{"formula": "ordered InSe₀.₅S₀.₅", "sg": "R3m", "xc": "DFT (LDA)", "mean electron mass [electron masses]": 0.08}
{"formula": "Al2AsSb", "sg": "R3m", "xc": "DFT-PBEsol", "remark": "without LO-TO splitting", "top optical phonon [cm⁻¹]": 359}
{"formula": "WMoS₂Se₂", "sg": "P3m1", "case": "ε_biax = +1% in the (0001) plane", "xc": "HSE06@PBE", "computed smallest direct gap [eV]": 2.011, "observed": "WMoS2Se2 (alloy, P63/mmc): optical gap 1.74 eV (nanostructure, UV-Vis absorbance)"}
{"formula": "CdHg₂Zn₂Te₅ (cadmium mercury zinc telluride)", "sg": "Imm2", "case": "under uniaxial strain of +2.25% in the [100] direction", "xc": "DFT-PBEsol", "energy relative to the unstrained cell [meV/atom]": 2.274, "uniaxial stress, positive in tension [GPa]": 1.019}
{"formula": "GeBi2S2Te2", "sg": "Cm", "xc": "DFT-PBEsol", "remark": "doubtful: the gap is so narrow that the bands may be inverted", "mean electron mass [electron masses]": 0.17}
{"formula": "Si₃Ge₂Sn", "sg": "P3m1", "case": "ε_biax = +1.2% in the (0001) plane", "xc": "PET-OMat-S (machine-learned potential)", "remark": "without LO-TO splitting", "top optical phonon [cm⁻¹]": 419}
{"formula": "Mg2ScPO2", "sg": "I4/mmm", "xc": "SevenNet-0 (machine-learned potential)", "volume [Å³ per atom]": 14.0}
{"formula": "intermetallic Ta₂WCo₉", "sg": "R3m", "case": "under uniaxial strain of -0.75% in the [0001] direction", "xc": "EAM (force field)", "volume [Å³ per atom]": 12.2}
{"formula": "PtO₂ (platinum dioxide)", "case": "isolated sheet, biaxial strain ε∥ = -0.8%", "xc": "DFT-PBEsol", "ionization potential [eV]": 6.95}
{"formula": "MgFeO₂ (magnesium iron oxide)", "sg": "R3̄m", "case": "under uniaxial strain of +2% in the [11̄00] direction", "xc": "optB86b-vdW", "density of states within about 0.2 eV of the Fermi level [states/eV per atom]": 0.466, "mean Fermi velocity [10⁵ m/s]": 1.921, "spin polarisation near the Fermi level [%]": -100, "largest spin moment on one atom [μB]": 3.550}
{"formula": "MoReS₂Te₂", "sg": "Imm2", "case": "ε_biax = +2% in the (001) plane", "xc": "DFT-PBEsol", "volume [Å³ per atom]": 21.6}
{"formula": "TiWRu3Ni3", "sg": "Pmm2", "xc": "DFT-PBEsol", "remark": "doubtful: it includes the strain energy of another functional's geometry", "energy of formation [eV per atom]": -0.19}
{"formula": "TaWN₂ (tantalum tungsten nitride)", "sg": "P3m1", "case": "ε_biax = +0.8% in the (0001) plane", "xc": "r2SCAN+rVV10", "density of states within about 0.2 eV of the Fermi level [states/eV per atom]": 0.577}
{"formula": "IrPdNi₂Si₂Ge₂", "sg": "Pm", "xc": "PET-OMat-S (machine-learned potential)", "remark": "without LO-TO splitting", "top optical phonon [cm⁻¹]": 366}
{"formula": "Ge3Si", "sg": "P3m1", "xc": "DFT-PBE", "volume [Å³ per atom]": 22.8}
{"formula": "LiZnNbO₄ (lithium zinc niobate)", "sg": "P4₁22", "case": "under uniaxial strain of -0.8% in the [001] direction", "xc": "vdW-DF-cx", "computed band gap [eV]": 2.90}
{"formula": "BaCaTi₂O₆ (barium calcium titanium oxide)", "sg": "Fm3̄m", "case": "ε_biax = +0.75% in the (111) plane", "xc": "r2SCAN+SOC", "volume [Å³ per atom]": 12.3}
{"formula": "Ti₃Pt₃GeSi₂", "sg": "P6̄", "case": "sheared by +1.12% between the [11̄00] and [0001] axes", "xc": "MACE-MPA-0+D3(BJ) (machine-learned potential)", "energy relative to the unstrained cell [meV/atom]": 0.646, "shear stress [GPa]": 1.261}
{"formula": "Re3N", "sg": "P-6m2", "case": "+3% biaxial strain in the (11-20) plane", "xc": "PBE+SOC", "computed band gap [eV]": 0.00}
{"formula": "B2 CoAl", "sg": "Pm-3m", "xc": "DFT-PBE", "density of states within about 0.2 eV of the Fermi level [states/eV per atom]": 0.447, "mean Fermi velocity [10⁵ m/s]": 3.031, "largest spin moment on one atom [μB]": 0.000}
{"formula": "MgTaO₃ (magnesium tantalum oxide)", "sg": "Pm3̄m", "xc": "CHGNet 0.3.0 (machine-learned potential)", "lowest optical phonon at the zone centre (negative if imaginary) [cm⁻¹]": -275.3}
{"formula": "WSSe", "case": "isolated sheet", "xc": "DFT (r2SCAN)", "remark": "doubtful", "electron affinity [eV]": 4.18}
{"formula": "wurtzite BAs", "sg": "P63mc", "xc": "hybrid DFT (HSE06)", "computed band gap [eV]": 1.84, "observed": "BAs (cubic (zinc blende), F-43m): band gap 1.82 eV (single crystal, 300 K, UV-visible absorption)"}
{"formula": "WGeSi", "sg": "Cm", "xc": "DFT (r2SCAN)", "lattice constant a [Å]": 8.626, "lattice constant b [Å]": 3.268, "lattice constant c [Å]": 12.66, "density [g/cm³]": 11.06, "mean distance to the nearest neighbour [Å]": 2.614, "β of the conventional cell [°]": 106.8}
{"formula": "hcp ruthenium", "case": "at a pressure of 2 GPa", "xc": "DFT-PBE", "density of states within about 0.2 eV of the Fermi level [states/eV per atom]": 0.791, "mean Fermi velocity [10⁵ m/s]": 6.608}
{"formula": "ordered Al₀.₇₅In₀.₂₅N", "sg": "Cmmm", "xc": "DFT (LDA)", "volume [Å³ per atom]": 9.2}
{"formula": "antifluorite lithium selenide", "sg": "Fm3̄m", "xc": "DFT-PBE", "mean electron mass [electron masses]": 0.38}
{"formula": "VC (vanadium carbide)", "sg": "P6̄m2", "case": "ε_biax = +1% in the (0001) plane", "xc": "DFT (LDA)", "volume [Å³ per atom]": 8.9, "observed": "unstrained VC (Fm-3m): volume 9.14 Å³/atom (diffraction)"}
{"formula": "ordered Si₀.₅Ge₀.₅", "sg": "R3̄m", "xc": "DFT (LDA)", "energy of formation [eV per atom]": 0.02}
{"formula": "MgCr₄Se₈ (magnesium chromium selenide)", "sg": "R3m", "xc": "MACE-MPA-0 (machine-learned potential)", "remark": "doubtful", "shear modulus (Hill average) [GPa]": 21.66, "Young's modulus (Hill average) [GPa]": 54.72, "Poisson's ratio (Hill average)": 0.263, "longitudinal speed of sound in a polycrystal [km/s]": 3.649, "transverse speed of sound in a polycrystal [km/s]": 2.069, "elastic Debye temperature [K]": 245.1}
{"formula": "Pd3Nb2S8", "sg": "Pbam", "case": "-0.75% biaxial strain in the (001) plane", "xc": "r2SCANh", "computed smallest direct gap [eV]": 1.489}
{"formula": "Ge₄S₂SeTe", "sg": "Pm", "case": "ε_biax = +2% in the (001) plane", "xc": "HSE06@PBE", "computed band gap [eV]": 1.21}